First-principles data

Cl substituting for Te (site 1 of 6) in W3MoS2Te6 in Pm (8.33% Cl) was studied in rev-vdW-DF2 (remark: doubtful: a reported test of magnetic order or of stability may not show what is said of it), where its mean density of states in a window of roughly ±0.4 eV centred on E_F equals 0.270 states/eV per atom.
In experiments on undoped InF3 (R-3c), the band gap is 8.2 eV. Within optB88-vdW, the point defect Ga_In in indium fluoride in R-3c (1 of 8 replaced) is found to have a computed largest gap near E_F of 3.599 eV and a computed HOMO-LUMO gap of 3.599 eV.
Within DFT (PBEsol), the point defect V_Ni^{0} in Al2 Ni1 in I4/mmm (27-atom simulation cell) is found to have an average outward movement of the atoms coordinating the defect site of -0.017 Å and a largest displacement of a host atom of 0.064 Å.
The point defect V_O^{0} (site 8 of 10) in Nb1 O10 Ta3 in Pm (28-atom cell, chemical potentials of the pure elements) was studied in SevenNet-l3i5+D3(BJ) (machine-learned potential), where its defect formation energy equals 5.9 eV.
In experiments on the (110) surface of GaP (F-43m), the ionisation energy is 6.01 eV ((110) face). Within r²SCAN+rVV10, gallium phosphide (110) (thickness t = 11.7 Å) is found to have an ionization energy of 5.6 eV.
Within HSE06@PBE, Al3 As1 P2 (100) in Imm2 (thickness t = 11.8 Å) is found to have an ionization energy of 6.0 eV.
A free-standing 2D crystal of S1 Te1 W1 in R3m (1-layer slab) was studied in PET-MAD-S 1.6+D3(BJ) (machine-learned potential), where its cleaving energy equals 0.5 J/m2.
Within r2SCAN meta-GGA, Nb2AlC MAX phase (10-10) in P63/mmc (thickness t = 10.8 Å) is found to have a mean density of states in a window of roughly ±0.2 eV centred on E_F of 0.549 states/eV per atom.
Ge1 Ni1 Pd1 Si1 in Pmn21 was studied in BLYP, where its mean density of states in a window of roughly ±0.2 eV centred on E_F equals 0.295 states/eV per atom.
Within r²SCAN+D3(BJ)-ATM, Ga substituting for Al (site 1 of 3) in InAl3O6 in R3 (1 in 12) is found to have a computed largest gap near E_F of 4.383 eV and a computed HOMO-LUMO gap of 4.383 eV.
In experiments on Co (Fm-3m), the mean surface energy is 1.95 J/m² (solid at melting point). fcc cobalt (111) (thickness t = 12.0 Å) was studied in MEAM (force field), where its surface formation energy equals 1.9 J/m2.
Within r2SCAN meta-GGA, the point defect P_N (site 6 of 6) in Hf2 N6 Ta3 Zr1 in P3m1 (1 of 24 replaced) is found to have a lattice constant a of 3.064 Å, a c-axis lattice parameter of 16.77 Å, a doped-site bond distance d_avg, averaged over the 6 nearest neighbours of 2.373 Å and an atomic volume change ΔΩ/Ω_0 of 2.168 %.
Within HSE06@PBE, In2GaP2As in Imm2 is found to have a computed smallest valence-to-conduction band gap at the same k-point of 1.199 eV.
Within SevenNet-0 (machine-learned potential), wolframite-type scandium tantalate is found to have an atomic volume of 12 Å³/atom.
Experimentally, AlAs (F-43m) has a volume of 22.67 Å³/atom (diffraction). aluminum arsenide was studied in DFT (PBE), where its atomic volume equals 24 Å³/atom.
Within PET-MAD-S 1.6 (machine-learned potential), HZO (110) in I41/a (thickness t = 3.6 Å) is found to have a surface formation energy of 1.1 J/m2.
The (11-20) surface of TiMoC in P3m1 (6.0 Å film) was studied in DFT (PBE) (remark: doubtful: it includes the strain energy of another functional's geometry), where its surface formation energy equals 3.2 J/m2.
Within PET-OMat-S (machine-learned potential), Co5 Ru1 in P2/m is found to have an atomic volume of 11 Å³/atom.
Within PBE+D3(BJ), the point defect Cl_Se in S3 Se1 Sn2 in P3m1 (1 of 4 replaced) (remark: doubtful) is found to have a substitutional energy of -0.8 eV.
C6 Ge1 Si4 Sn1 in Cm was studied in DFT (PBEsol), where its atomic volume equals 12 Å³/atom.
Within PET-OMat-S+D3(BJ) (machine-learned potential), Hf2 S5 Se1 Zr1 in Cm is found to have an atomic volume of 22 Å³/atom.
Within DFT-LDA, the (11-20) surface of PtSeTe in P3m1 (3.9 Å film) (remark: doubtful: it includes the strain energy of another functional's geometry) is found to have a surface formation energy of 0.8 J/m2.
Within PET-OMat-S (machine-learned potential), Ge3C in P-6m2 is found to have an atomic volume of 18 Å³/atom.
Within DFT (PBEsol), Al1 As1 Ga2 P2 in Cm is found to have a formation energy from the elements of -0.4 eV/atom.
A neutral O vacancy in KTaO3 in Pm-3m (35-atom cell, from the pure elements) was studied in SevenNet-0+D3(BJ) (machine-learned potential), where its defect formation energy equals 5.7 eV.
Na6 Sn2 Zn1 in C2/m was studied in PBE+D3(BJ), where its mean density of states in a window of roughly ±0.2 eV centred on E_F equals 0.106 states/eV per atom.
The point defect V_S^{0} (site 3 of 4) in Mo3 S8 W1 in Imm2 (24-atom cell, chemical potentials of the pure elements) was studied in r²SCAN+D3(BJ), where its defect formation energy equals 3.5 eV.
Within HSE06@PBE, Mg2CdO3 in Immm is found to have a computed smallest valence-to-conduction band gap at the same k-point of 4.107 eV.
Within r²SCAN+D3(BJ), a free-standing 2D crystal of Bi1 Sb1 Te3 in R-3m (layer count 2) is found to have an ionization energy of 4.9 eV.
C8 Ge3 Si4 Sn1 in R3m was studied in DFT (PBEsol), where its formation energy from the elements equals 0.2 eV/atom.
Within MACE-MPA-0 (machine-learned potential), Na8 O10 Se1 Te1 in P1 is found to have an atomic volume of 13 Å³/atom.
Ga substituting for Si (site 2 of 4) in Si in I-43m (1 in 46) was studied in PET-OMat-S (machine-learned potential), where its substitutional energy equals 0.5 eV.